| compound | symmetry | system | theory | remark | result | experiment |
|---|---|---|---|---|---|---|
| Cs₂OsO₄ | Amm2 | - | r²SCAN | - | V/N 20.2 A^3/atom | - |
| Mn₄Ni₃Sb₄ | P4̄3m | - | PBE | - | maximum on-site magnetic moment 3.65 Bohr magnetons; spontaneous magnetization 0.92 T; absolute value of the spin polarization at EF 48 %; energy gain of the FM state over the most stable alternative spin configuration 107 meV per magnetic atom | - |
| RbBaVSe₄ | P2₁/m | - | PBE | - | formation enthalpy -1.27 eV/atom | - |
| FeF3 | P63/mmc | - | r2SCAN+U | - | ρ_calc 2.89 g/cm3 | FeF3 (R-3c): density 3.52 g/cm³ (293 K) |
| Na₂Mn(SO₄)F₂ | P1̄ | element: Na | r²SCAN | - | energy above hull after full Na removal 31 meV per atom | - |
| HfNi2ZnAl4 | I4/mmm | - | r²SCAN | - | V/N 14.2 A^3/atom | - |
| CrN | I4/mcm | - | r²SCAN | - | V/N 11.6 A^3/atom | CrN (Fm-3m): volume 8.92 Å³/atom (diffraction) |
| HfV₂H₄ | I4₁/a | - | PBEsol+DMFT at 600 K with a fixed double counting | - | DMFT magnetic-ion character of the band-edge states (lesser of the two edge values, 0 if there is no gap or a broad band defines it) 0.0 % | - |
| U₂Cr₂C₃ | C2/m | - | r²SCAN | the magnetic order is undecided | maximum on-site magnetic moment 0.46 Bohr magnetons; spontaneous magnetization 0.00 T; absolute value of the spin polarization at EF 0.0 %; energy gain of the FM state over the most stable alternative spin configuration -3 meV per magnetic atom | - |
| ZnTe | Pa3̄ | - | PBE | - | net magnetization 0.00 μB/atom | - |
| K₂AuP | Cmcm | - | r²SCAN | - | net magnetization 0.00 μB/atom | - |
| Na₂CoNH₂ | Immm | - | r²SCAN | - | ρ_calc 2.75 g/cm3; E_hull (compound itself excluded from the hull) 200 meV per atom; cohesive energy per atom 2.80 eV/atom; electronic density of states at the Fermi level N(EF) 0.16 per eV per atom | - |
| Li₄MnH₆ | Im3̄m | - | a test of r2SCAN's magnetic order (no splitting calculated) | - | average altermagnetic spin splitting (HSE06) 0.000 eV | - |
| Zr₂Co₄SnGe | R3̄m | - | r²SCAN | - | ρ_calc 8.69 g/cm3; E_hull (compound itself excluded from the hull) 56 meV per atom; cohesive energy per atom 5.08 eV/atom; electronic density of states at the Fermi level N(EF) 0.18 per eV per atom | - |
| Na2Nb4O11 | R-3c | - | HSE06 | - | V/N 11.9 A^3/atom | Na2Nb4O11 (C2/c): volume 12.01 Å³/atom (diffraction) |
| LiZnN | F-43m | gap: HSE06, wavelength: 589, thickness: 500 | r2SCAN+rVV10 | - | calculated EP at the smallest direct gap 6.73 eV | - |
| Co₄MnSe₄ | R3m | - | r²SCAN | - | ρ_calc 5.58 g/cm3; E_hull (compound itself excluded from the hull) 160 meV per atom; cohesive energy per atom 3.83 eV/atom; electronic density of states at the Fermi level N(EF) 0.31 per eV per atom | - |
| KMgNiF₇ | C2/m | - | r²SCAN | - | formation enthalpy -2.61 eV/atom | - |
| ScSi₃ | Pm3̄m | - | PBE | - | net magnetization 0.00 μB/atom | - |
| N2SeS2O2 | C2/c | - | r2SCAN+D4 | - | V/N 17.8 A^3/atom | - |
| α-RuP₄ | - | - | HSE06 | - | calculated bandgap energy 1.47 eV | band gap 0.38 eV (r, CdP4 type, powder, 300 to 500 K, thermal gap, twice the resistivity activation energy, resistivity vs temperature) |
| Co₂ZrIn | Fm3̄m | - | r²SCAN | - | maximum on-site magnetic moment 1.46 Bohr magnetons; spontaneous magnetization 0.00 T; absolute value of the spin polarization at EF 0.0 %; energy gain of the FM state over the most stable alternative spin configuration -115 meV per magnetic atom | - |
| Rb₅Ag₂F₈ | Immm | - | PBE | - | net magnetization 0.07 μB/atom | - |
| Cs₂Pa(O₂)F₅ | P1 | - | r2SCAN+rVV10 | - | ρ_calc 5.59 g/cm3; E_hull (compound itself excluded from the hull) 68 meV per atom; cohesive energy per atom 5.10 eV/atom | - |
| Y₂Pt₉Ga₈ | R3̄m | - | r²SCAN | - | formation enthalpy -0.81 eV/atom | - |
| CuMgScS₃ | R3m | - | r2SCAN+rVV10, quasi-harmonic to first order | - | mean linear thermal expansion coefficient at 300 K from r2SCAN 13.3 ppm/°C; linear thermal expansivity α averaged from 300 K to 1000 K using the r2SCAN meta-GGA 14.3 ppm/°C; Grüneisen γ (300 K, r²SCAN) 1.60 | - |
| Fe11Co3Ir2 | Pm-3m | - | r²SCAN | - | V/N 12.1 A^3/atom | - |
| FeTaO4 | P2/c | - | r²SCAN | - | shear modulus 86 GPa; Young's modulus 226 GPa | - |
| α-quartz GeO₂ | P3₁21 | - | r2SCAN+rVV10 | - | ρ_calc 4.39 g/cm3; cohesive energy per atom 5.01 eV/atom | density 4.25 g/cm³ (hexagonal, 298 K), cohesive energy 4.9094 eV per atom (hexagonal, 0 K) |
| HoScO2Br2 | P2/c | - | r2SCAN+rVV10 | - | V/N 21.5 A^3/atom | - |
| Ca₃MoP₃ | R3̄ | - | r²SCAN | - | ρ_calc 2.88 g/cm3; E_hull (compound itself excluded from the hull) 85 meV per atom; cohesive energy per atom 4.22 eV/atom | - |
| Zr₂Mn₃Co₃Ir₂ | R3̄m | - | r²SCAN | - | V/N 14.6 A^3/atom | - |